Simulation summary

Calculations on monoclinic SiGeO4 (P2_1/c) with r2SCAN meta-GGA yield a volume per atom of 8.5 Å³ per atom.
Calculations on tetragonal Zr2PbSrO6 (I-42m) (+3% uniaxial strain parallel to [100]) with DFT (PBEsol) yield a volume per atom of 14.0 Å³ per atom.
Calculations on SiO2 (P6222) (-1.2% uniaxial strain along [1-100]) with SevenNet-0 (machine-learned potential) yield a volume per atom of 14.0 Å³ per atom. Measurements on unstrained SiO2 (P6222) find a volume of 13.23 Å³/atom (diffraction).
With PET-OMAD-S (machine-learned potential), we obtain for monoclinic NiPt3Si4 (Pm) ((001) in-plane biaxial strain of -2%) a volume per atom of 13.9 Å³ per atom.
With MACE-MPA-0 (machine-learned potential), we obtain for CoPtNi2Si4 (Pm) a volume per atom of 12.8 Å³ per atom.
Calculations on calcite LuBO3 (R-3c) (-2% biaxial strain in the (0001) plane) with r2SCAN meta-GGA yield a volume per atom of 11.2 Å³ per atom. In the lab, unstrained LuBO3 (R-3c) shows a volume of 11.31 Å³/atom (diffraction).
With MACE-MPA-0 (machine-learned potential), we obtain for InAuO (Cmme) (-1.5% biaxial strain in the (001) plane) a volume per atom of 21.5 Å³ per atom.
Calculations on InN with DFT (PBEsol) yield a volume per atom of 15.8 Å³ per atom. In the lab, InN (P63mc) shows a volume of 15.39 Å³/atom (diffraction).
With MACE-MPA-0 (machine-learned potential), we obtain for tetragonal CoP2O6 (P4_2/mnm) a volume per atom of 8.6 Å³ per atom. As measured, CoP2O6 (C2/c) has a volume of 11.84 Å³/atom (diffraction).
Calculations on MgS2 (R-3m) with revPBE+D3(BJ) yield a volume per atom of 20.0 Å³ per atom.
Calculations on orthorhombic FeGe2 (Fmmm) ((110) in-plane biaxial strain of +1%) with DFT (PBEsol) yield a volume per atom of 14.0 Å³ per atom.
Calculations on CsCl-type MgLi with WC yield a volume per atom of 20.1 Å³ per atom.